Simulation summary

Neutral As on the In site (next to 1 As and 5 Br) in a sheet of As<sub>3</sub>Bi<sub>2</sub>Br<sub>3</sub>In<sub>2</sub> (20-atom cell) was studied in rVV10, where its thickness excluding van der Waals radii equals 7.587 Å, its mean radial displacement of the defect's first coordination shell (positive outward) equals -0.031 Å and its largest displacement of a host atom equals 0.670 Å.

A Bi dopant on a Te site in CdHgSTe [R3m, rhombohedral] (1 in 7) was studied in DFT-PBEsol, where its theoretical energy separation between the highest filled and lowest empty states equals 0.000 eV.

Neutral interstitial O in ordered Cd<sub>0.5</sub>Zn<sub>0.5</sub>S [P3m1, trigonal] (36-atom cell, from the pure elements) was studied in SevenNet-l3i5 (machine-learned potential), where its defect formation energy equals -0.13 eV.

Within rev-vdW-DF2, an ultrathin sheet of NbS<sub>4</sub>Sn [P2/m, monoclinic] (2 layers) is found to have a work function of 6.11 eV.

Within SevenNet-0 (machine-learned potential), Cs<sub>2</sub>TiF<sub>6</sub> (cesium hexafluorotitanate) [P-3m1, trigonal] is found to have an average volume per atom of 19.7 A^3/atom. Experiment gives it a volume of 18.59 Å³/atom (295 K, diffraction).

In<sub>6</sub>STe<sub>5</sub> [Cm, monoclinic] was studied in SevenNet-l3i5+D3(BJ) (machine-learned potential), where its average volume per atom equals 30.0 A^3/atom.

Within DFT-PBE, neutral Se on the Sn site in PbSe<sub>2</sub>Sn [R-3m, rhombohedral] (28-atom cell, from the pure elements) (remark: doubtful: it includes the strain energy of another functional's geometry) is found to have a defect formation energy of 2.04 eV.

Within DFT-PBEsol, a neutral missing Sc atom in GaMgO<sub>4</sub>Sc [R3m, rhombohedral] (28-atom cell) is found to have a total magnetization of the cell of 3.001 μ_B and a largest on-site spin moment of 0.518 μ_B.

A (10-10)-oriented surface of CdS (cadmium sulfide) [P6<sub>3</sub>/mmc, hexagonal] (9.9 Å film) was studied in DFT (LDA), where its ionization energy equals 5.88 eV. In the lab, CdS (P63mc) shows an ionisation energy of 7.21 eV.

FeHf<sub>2</sub>Sc<sub>3</sub>Te<sub>2</sub>Zr [Amm2, orthorhombic] was studied in DFT-r2SCAN (remark: doubtful: it includes the strain energy of another functional's geometry), where its ΔH<sub>mix</sub> relative to Sc<sub>3</sub>Zr<sub>3</sub>FeTe<sub>2</sub> (Amm2) and Sc<sub>3</sub>Hf<sub>3</sub>FeTe<sub>2</sub> (Amm2) equals -33.31 meV/atom.

Within DFT-PBE, a (11-20)-oriented surface of AsGa<sub>2</sub>N [R3m, rhombohedral] (5.4 Å film) is found to have a specific surface energy of 0.39 J/m2.

An ultrathin sheet of Ga<sub>5</sub>InS<sub>6</sub> was studied in HSE06@PBE, where its theoretical bandgap equals 3.06 eV.

Within rVV10, a (0001)-oriented surface of β-silicon nitride (7.3 Å film) is found to have a conduction band minimum below the vacuum level of 4.19 eV. Experimentally, Si3N4 (amorphous) has an electron affinity of 2.1 eV.

Within DFT-PBE, Nb2V2CN3 [Imm2] is found to have a density of states within about 0.2 eV of the Fermi energy of 0.499 states/eV per atom.

Within PBE+D3(BJ), SSeZr [P3m1, trigonal] is found to have an average volume per atom of 22.9 A^3/atom.

A (001)-oriented surface of ordered InP<sub>0.5</sub>As<sub>0.5</sub> [P2<sub>1</sub>3, cubic] (11.1 Å film) was studied in TPSS, where its conduction band minimum below the vacuum level equals 4.29 eV.

Within PBE+D3, an ultrathin sheet of CdI2-type tin diselenide (5 layers) is found to have a theoretical bandgap of 0.47 eV. As measured, bulk SnSe2 (P-3m1) has a band gap of 1.2 eV (300 K, optical absorption).

ZrSiO4 [I41/amd] was studied in DFT-PBEsol, where its ρ<sub>calc</sub> equals 4.644 g/cm3, its mean nearest-neighbor separation equals 1.720 Å, its lattice constant c equals 5.990 Å and its average distance d<sub>avg</sub> from Zr to the 8 nearest atoms equals 2.193 Å. When it is measured, the density is 4.68 g/cm³ (zircon, theoretical density) and c = 5.982 Å (zircon, X-ray diffraction).

Within r²SCAN+D3(BJ), a sheet of PbO [Pmn21] (2 layers) is found to have a directional harmonic mean hole mass ⟨1/m<sub>h</sub>*⟩⁻¹ of 2.477 mₑ.

A (001)-oriented surface of ordered Hf<sub>0.5</sub>Ti<sub>0.5</sub>O<sub>2</sub> [P2<sub>1</sub>, monoclinic] (15.1 Å film) was studied in MS2, where its ionization energy equals 4.48 eV.

ordered Sc<sub>0.6</sub>In<sub>0.4</sub>N [I4/mmm, tetragonal] was studied in SevenNet-l3i5 (machine-learned potential), where its B<sub>0</sub> equals 191 GPa.

A neutral Sn interstitial in SnPtSe4 [P-3m1] (24-atom cell) was studied in PBE+D3(BJ), where its largest displacement of a host atom equals 2.047 Å.

A Sb dopant on a Si site (site 2 of 2) in ordered Sn<sub>0.25</sub>Si<sub>0.75</sub>O<sub>2</sub> [Cmmm, orthorhombic] (1 in 6) was studied in DFT-r2SCAN, where its lattice parameter a equals 6.214 Å, its b-axis lattice constant equals 6.450 Å, its lattice constant c equals 5.775 Å, its average distance from the impurity site to the 6 nearest atoms equals 2.066 Å and its relative change in volume per atom equals 9.398 %.

A (11-20)-oriented surface of CCaFKO<sub>3</sub> [P-6m2, hexagonal] (5.2 Å film) was studied in DFT-PBE, where its specific surface energy equals 0.40 J/m2.

Within DFT-PBEsol, tavorite FFeO<sub>4</sub>S [C2/c, monoclinic] (remark: not the ground state) is found to have a B<sub>0</sub> of 53 GPa.

Within PET-MAD-S 1.6 (machine-learned potential), the (11-20) surface of ZnGeN2 [R3m] (8.1 Å film) is found to have a specific surface energy of 1.39 J/m2.

Within r²SCAN+rVV10, CoSn<sub>2</sub> (cobalt distannide) [I4/mcm, tetragonal] is found to have an average volume per atom of 17.8 A^3/atom. Experiment gives it a volume of 18.42 Å³/atom (diffraction).

Within r²SCAN+D3(BJ), a (100)-oriented surface of Li<sub>2</sub>Mg [Cmcm, orthorhombic] (9.8 Å film) is found to have a specific surface energy of 0.74 J/m2.

Within HSE06@PBE, the (11-20) surface of wurtzite ZnSe [P63mc] (8.1 Å film) is found to have a theoretical bandgap of 2.99 eV. Experimentally, bulk ZnSe (wurtzite, P63mc) has a band gap of 2.8 eV (0 K, direct).

Within rSCAN, Cu<sub>2</sub>Li<sub>2</sub>SeTe [P4mm, tetragonal] is found to have a theoretical widest DOS gap near the Fermi level E<sub>F</sub> of 1.168 eV and a theoretical energy separation between the highest filled and lowest empty states of 1.168 eV.

A neutral O interstitial in palladinite (palladium oxide) (32-atom cell, Pd-rich) was studied in MACE-MPA-0 (machine-learned potential), where its defect formation energy equals 2.15 eV.

A neutral missing In atom (4-fold site) in GaInO<sub>3</sub> [Cm, monoclinic] (30-atom cell, from the pure elements) was studied in DFT-PBEsol, where its defect formation energy equals 7.92 eV.